DFT results

MACE-MPA-0 (machine-learned potential) gives MgCdZn$_2$O$_4$ (space group P3m1) (+1.5% biaxial strain parallel to (0001)) a mean atomic volume of 13.6 Å³/atom. PBE+D3(BJ) gives alpha-Bi$_2$Pd (space group C2/m) (initially C2/m) a near-Fermi-level density of states (DOS, window half-width ≈ 0.2 eV) of 0.372 states/eV per atom. WC gives Hf2CN (space group P4/mmm) (+3% biaxial strain in the (100) plane, other dimensions held) a calculated E$_g$ of 0.00 eV. PET-OMAD-S (machine-learned potential) predicts that Sc$_3$In$_3$GaN$_7$ (space group R3m) has a K$_0$ of 190 GPa. LDA predicts that indium antimonide (space group C2/m) has a mean atomic volume of 26.0 Å³/atom. Measurements on InSb (F-43m) find a volume of 34.12 Å³/atom (diffraction). vdW-DF predicts that Mn$_2$CoPd (space group P$\bar{6}$m2) (remark: not the ground state) has a calculated E$_g$ of 0.00 eV. PBEsol gives Ga3AlN4 (space group Pm) (+2.4% uniaxial strain along [010]) a calculated E$_g$ (direct) of 2.265 eV. As measured, Ga3AlN4 (alloy, P63mc) has a band gap of 3.95 eV (film, 106 nm, 300 K, spectroscopic ellipsometry). rev-vdW-DF2 predicts that MoSeTe (space group P$\bar{6}$m2) (+2.4% biaxial strain parallel to (0001)) has a mean in-plane stress (negative in compression) of 3.975 GPa. r2SCAN predicts that Sn$_5$ZrMn$_4$O$_{15}$ (space group Cmm2) has a total magnetic moment per atom of 0.64 μB/atom. PBEsol predicts that MgLa$_2$GeO$_6$ (space group P4/mmm) has a conduction-band effective mass of 0.51 m₀. PBEsol gives TiMg (space group R-3m) a ΔE$_f$ of 0.20 eV atom⁻¹. PBE gives BaCaYBiO$_6$ (space group F$\bar{4}$3m) a calculated E$_g$ of 2.23 eV. LDA predicts that Cd$_3$F$_2$Br$_2$Cl$_2$ (space group Fmmm) (-1% [001] uniaxial strain) has a total energy per atom referenced to zero strain of 0.523 meV per atom and an applied uniaxial stress (σ > 0 for tension) of -0.633 GPa. PBE gives LaCo5P3 (space group Cmcm) a lattice parameter a of 3.628 angstrom, a b of 11.46 angstrom and a c of 11.42 angstrom. PBE gives FeCo$_6$Pt$_7$ (space group P4/mmm) a lattice parameter a of 2.700 angstrom, a c of 26.14 angstrom, a density ρ of 15.47 g cm⁻³, a mean distance to the closest neighbouring atom of 2.668 angstrom, a shortest Fe–neighbor distance in the first coordination shell of 2.698 angstrom and a d$_{max}$ from Fe to its first coordination shell of 2.700 angstrom. PBE predicts that K$_3$Au$_3$Sb$_2$ (space group R$\bar{3}$m) (-1.5% [0001] uniaxial strain) has a frequency of the lowest Γ-point optical mode (negative values denote imaginary frequencies) of 27.58 1/cm. PBE predicts that K$_2$Li$_2$TeSe$_3$ (space group P3m1) (at p = 0.5 GPa) (remark: doubtful) has a direction-averaged hole mass m$_h$ (harmonic mean) of 1.163 m₀. GFN1-xTB (tight binding) gives rock-salt InN (space group Fm-3m) (+0.75% biaxial strain in the (001) plane) a mean atomic volume of 14.5 Å³/atom. In experiments on unstrained InN (P63mc), the volume is 15.39 Å³/atom (diffraction). r2SCAN+rVV10 gives Pb$_3$TeO$_6$ (space group Cmcm) (remark: doubtful) a direction-averaged hole mass m$_h$ (harmonic mean) of 2.679 m₀. PW91 predicts that Rb2WCl6 (space group Fm-3m) (on the lattice of Cs2WCl6) has a near-Fermi-level density of states (DOS, window half-width ≈ 0.2 eV) of 1.452 states/eV per atom. PBEsol gives Hf$_2$SiGeO$_8$ (space group Imm2) a direction-averaged hole mass m$_h$ (harmonic mean) of 1.705 m₀. MACE-MPA-0 (machine-learned potential) gives GaAlNSb (space group Pmm2) (remark: doubtful: it relaxed to a cell whose proportions differ from the given one's by over 8%) a frequency of the lowest Γ-point optical mode (negative values denote imaginary frequencies) of 86.22 1/cm. WC predicts that Cd$_4$MnS$_5$ (space group R3m) (-2% biaxial strain parallel to (0001)) has a total magnetic moment per atom of 0.50 μB/atom. PBEsol+SOC gives a sheet of SnGeSe2 (+1% biaxial strain in its plane) (remark: doubtful) an E$_{vac}$ − E$_{CBM}$ of 3.77 eV. rVV10 gives PtSiCSn (space group P3m1) (fixed PbSiCSn cell) (remark: doubtful: a control may not isolate what it is meant to, or may not be quite as described) a calculated E$_g$ of 0.00 eV. PBEsol predicts that Ge3Si3N8 (space group R-3m) (+2.4% uniaxial strain along [1-100]) has a mean atomic volume of 9.3 Å³/atom. PBEsol predicts that Hg$_4$Sb (space group R$\bar{3}$m) (at p = 4.5 GPa) has a near-Fermi-level density of states (DOS, window half-width ≈ 0.2 eV) of 0.358 states/eV per atom. HSE06 predicts that an atomically thin sheet of ZrSSe (isotropic in-plane strain of +3%) has a calculated E$_g$ of 1.75 eV. r2SCAN+D3(BJ) gives CuSnO$_2$ (space group P4mm) (-2.4% biaxial strain parallel to (001)) an average band velocity magnitude at E$_F$ of 5.281 10⁵ m/s, a total energy per atom referenced to zero strain of 19.15 meV per atom and a mean in-plane stress (negative in compression) of -7.469 GPa. PBE predicts that In$_2$AlAs$_3$ (space group I$\bar{4}$m2) has a lattice parameter a of 4.260 angstrom, a c of 18.13 angstrom, a density ρ of 4.860 g cm⁻³ and a mean distance to the closest neighbouring atom of 2.587 angstrom. SCAN gives BaCa2Sb2 (space group Cmc21) (remark: doubtful: it includes the strain energy of another functional's geometry) a ΔE$_f$ of -1.15 eV atom⁻¹. PET-OMat-S (machine-learned potential) gives ThCo$_3$ (space group R$\bar{3}$m) (+1% biaxial strain parallel to (0001)) a total energy per atom referenced to zero strain of 2.152 meV per atom and a mean in-plane stress (negative in compression) of 2.279 GPa.